In experiments on unstrained OZn (wurtzite, P63mc), the Debye temperature is 416 K (calorimetric, low-temperature limit). In experiments on unstrained OZn (zincite, P63mc), the longitudinal speed of sound is 6.4 km/s and the transverse speed of sound is 2.803 km/s (polycrystal, 298 K, 99% dense, ultrasonic interferometry). Calculations on wurtzite OZn [P63mc] (+2.4% biaxial strain in the (0001) plane) with PBEsol yield a longitudinal wave speed cL in a polycrystal of 5.752 km/s, a transverse sound velocity vt of the polycrystalline aggregate of 2.697 km/s and a Debye temperature from elastic constants of 394.3 K.
Calculations on half-Heusler BiPdY [F-43m] with PET-OMAD-S (machine-learned potential) yield a longitudinal wave speed cL in a polycrystal of 3.858 km/s, a transverse sound velocity vt of the polycrystalline aggregate of 2.112 km/s and a Debye temperature from elastic constants of 242.2 K.
Calculations on MgCu2-type BaPd2 with PET-OMAD-S (machine-learned potential) yield a longitudinal wave speed cL in a polycrystal of 3.579 km/s, a transverse sound velocity vt of the polycrystalline aggregate of 1.764 km/s and a Debye temperature from elastic constants of 214.7 K.
With PBEsol, we obtain for Ca3Ga3Ge2H3Sn [R3] a longitudinal wave speed cL in a polycrystal of 4.766 km/s, a transverse sound velocity vt of the polycrystalline aggregate of 2.908 km/s and a Debye temperature from elastic constants of 365.8 K.
Calculations on AlB2N2P [I-4m2] (+1.2% biaxial strain in the (001) plane) with PBEsol yield a longitudinal wave speed cL in a polycrystal of 11.54 km/s, a transverse sound velocity vt of the polycrystalline aggregate of 7.157 km/s and a Debye temperature from elastic constants of 1111 K.
In experiments on OSr (Fm-3m) at ambient pressure, the transverse speed of sound is 3.43 km/s (300 K, Hill average of single-crystal elastic constants). In experiments on OSr (rock salt, Fm-3m) at ambient pressure, the longitudinal speed of sound is 5.817 km/s (single crystal, 298 K, Hill average from single-crystal constants, ultrasonic pulse) and the Debye temperature is 437.8 K (298 K, from elastic constants, Hill average of single-crystal elastic constants, ultrasonic pulse). Calculations on rock-salt OSr (at 9 GPa) with PET-OMAD-S (machine-learned potential) yield a longitudinal wave speed cL in a polycrystal of 6.196 km/s, a transverse sound velocity vt of the polycrystalline aggregate of 3.330 km/s and a Debye temperature from elastic constants of 444.1 K.
With PBEsol, we obtain for ordered Sc0.5In0.5N [P4/mmm] (+5.4% shear strain between [001] and [110]) a longitudinal wave speed cL in a polycrystal of 7.356 km/s, a transverse sound velocity vt of the polycrystalline aggregate of 4.281 km/s and a Debye temperature from elastic constants of 619.9 K.
Experiment gives CaF2 (Fm-3m) at ambient pressure a Debye temperature of 470 K (calorimetric, fit at T near theta/2). Experiment gives CaF2 (fluorite, Fm-3m) at ambient pressure a longitudinal speed of sound of 6.667 km/s (298 K, Hill average of single-crystal constants, pulse ultrasonic) and a transverse speed of sound of 3.66 km/s (polycrystal). Calculations on fluorite CaF2 (at 8 GPa) with PET-OMAD-S (machine-learned potential) yield a longitudinal wave speed cL in a polycrystal of 7.249 km/s, a transverse sound velocity vt of the polycrystalline aggregate of 3.798 km/s and a Debye temperature from elastic constants of 548.4 K.
With PBEsol, we obtain for IrPtAg2 [P4/mmm] a longitudinal wave speed cL in a polycrystal of 4.093 km/s, a transverse sound velocity vt of the polycrystalline aggregate of 1.761 km/s and a Debye temperature from elastic constants of 237.6 K.
With PET-OMat-S (machine-learned potential), we obtain for NaCl-type PSc a longitudinal wave speed cL in a polycrystal of 7.133 km/s, a transverse sound velocity vt of the polycrystalline aggregate of 4.211 km/s and a Debye temperature from elastic constants of 522.1 K.
When FNa (Fm-3m) is measured, the longitudinal speed of sound is 5.66 km/s (cubic, single crystal, 298 K), the transverse speed of sound is 3.33 km/s (cubic, single crystal, 298 K) and the Debye temperature is 472 K (from elastic constants). With PBE, we obtain for B1 FNa a longitudinal wave speed cL in a polycrystal of 5.655 km/s, a transverse sound velocity vt of the polycrystalline aggregate of 3.343 km/s and a Debye temperature from elastic constants of 469.5 K.
Calculations on half-Heusler MgCuBi [F-43m] with PET-OMAD-S (machine-learned potential) yield a longitudinal wave speed cL in a polycrystal of 3.572 km/s, a transverse sound velocity vt of the polycrystalline aggregate of 1.968 km/s and a Debye temperature from elastic constants of 236.0 K.
As measured, CaO (Fm-3m) at ambient pressure has a longitudinal speed of sound of 8.094 km/s (300 K, isotropic average from elastic moduli), a transverse speed of sound of 4.92 km/s (298 K) and a Debye temperature of 648 K (from elastic constants at 80-270 K). With PET-OMAD-S (machine-learned potential), we obtain for rock-salt CaO (at 16 GPa) a longitudinal wave speed cL in a polycrystal of 8.768 km/s, a transverse sound velocity vt of the polycrystalline aggregate of 4.885 km/s and a Debye temperature from elastic constants of 705.9 K.
In experiments on PbTe (Fm-3m), the longitudinal speed of sound is 2910 m/s (rock-salt, ultrasonic), the transverse speed of sound is 1610 m/s (300 K, ultrasonic pulse-echo) and the Debye temperature is 130 K (calorimetric, average over 20-260 K). With PBEsol, we obtain for rock-salt PbTe [Fm-3m] a longitudinal wave speed cL in a polycrystal of 3.129 km/s, a transverse sound velocity vt of the polycrystalline aggregate of 1.809 km/s and a Debye temperature from elastic constants of 185.9 K.
Calculations on antiperovskite BiNSr3 with PET-OMAD-S (machine-learned potential) yield a longitudinal wave speed cL in a polycrystal of 4.259 km/s, a transverse sound velocity vt of the polycrystalline aggregate of 2.704 km/s and a Debye temperature from elastic constants of 292.9 K.
With PBEsol, we obtain for Al2GaN3 [I4/mmm] (-2.25% biaxial strain in the (100) plane) a longitudinal wave speed cL in a polycrystal of 10.36 km/s, a transverse sound velocity vt of the polycrystalline aggregate of 6.340 km/s and a Debye temperature from elastic constants of 1026 K.